At the DFT (PBEsol) level, InAl2N3 in Cc (-2.25% biaxial strain in the (001) plane, other dimensions held) shows a strain energy E$_s$ of 17.92 meV per atom and an average in-plane stress (σ$_{xx}$ + σ$_{yy}$)/2 (tensile > 0) of -10.99 GPa. According to DFT (PBEsol), a 2D slab of ZrSSe (remark: doubtful) has an E$_{vac}$ − E$_{CBM}$ of 5.18 eV. According to DFT (PBEsol), W$_2$PtGe$_5$ in #123 has a mass per unit volume of 12.22 g/cc, an average nearest-neighbour interatomic distance of 2.736 Å, a cell length a of 4.097 Å, a cell length c of 7.496 Å and a mean bond length between the Ge site and its 12 nearest neighbours of 2.829 Å. At the DFT (PBEsol) level, Cd4TeSe2S in P-42m shows a V/N of 28.7 Å³ per atom. According to r2SCAN meta-GGA, fluorite cadmium(II) fluoride in #225 (-4.5% uniaxial strain along [110], other dimensions held) has a calculated minimum direct band gap of 4.208 eV. In the lab, unstrained CdF2 (Fm-3m) shows a smallest direct gap of 8.4 eV. According to Tersoff (force field), SiGe in #156 (at 2 GPa) has a V/N of 20.8 Å³ per atom. According to PBE+D2, GeSi$_4$C$_5$ in #156 has a hole effective mass m$_h$* harmonically averaged over directions of 0.565 m_0. At the AM05 level, Ni$_3$Sn$_4$ in #12 (+1.6% biaxial strain in the (010) plane, other dimensions held) shows a calculated E$_g$ of 0.00 eV. As measured, unstrained Ni3Sn4 (C2/m) has a band gap of 0 eV (metallic, no gap).